Computed values

Formula  Symmetry  System  Method  Result  experiment
ZrTi2  P-6m2  Mo substituting for Zr, 1 in 12  rev-vdW-DF2  density of states within about 0.4 eV of the Fermi energy 1.264 states/eV per atom  -
HfZr₂N₃  C2/m, monoclinic  (100) surface, 13.7 Å film  DFT-PBE  density of states within about 0.2 eV of the Fermi energy 0.353 states/eV per atom  -
delafossite CuInO₂  R3̄m, rhombohedral  Sc-for-In substitution (Sc_{In}), 1 in 7  MACE-MPA-0+D3(BJ) (machine-learned potential)  substitution energy E_sub -4.72 eV  -
Ga₂SeS  P6₃mc, hexagonal  2D sheet, 1 layer  DFT (LDA)  calculated electronic band gap 2.12 eV  -
low quartz (SiO₂)  -  (0001) surface, 7.3 Å film  DFT (LDA)  electron affinity χ 5.06 eV  SiO2 (amorphous): electron affinity = 0.9 eV (298 K)
Hf₂ZrS₃Se₃  P3m1, trigonal  -  PBE+D3(BJ)  cell length a 3.672 angstrom; length of lattice vector c 17.70 angstrom  -
CoPd  R-3m  -  WC  density of states within about 0.2 eV of the Fermi energy 1.171 states/eV per atom; Fermi-surface average of v_F 3.356 10⁵ m/s; spin polarization ratio near the Fermi energy -75.42 %; largest local spin magnetic moment μ_spin 1.962 μB  CoPd (alloy, Fm-3m): ordered moment = 2 μB (for Co, neutron diffuse scattering)
InS  P6₃/mmc, hexagonal  2D sheet, 4 layers  PBE+D3(BJ)  electron affinity χ 4.81 eV  -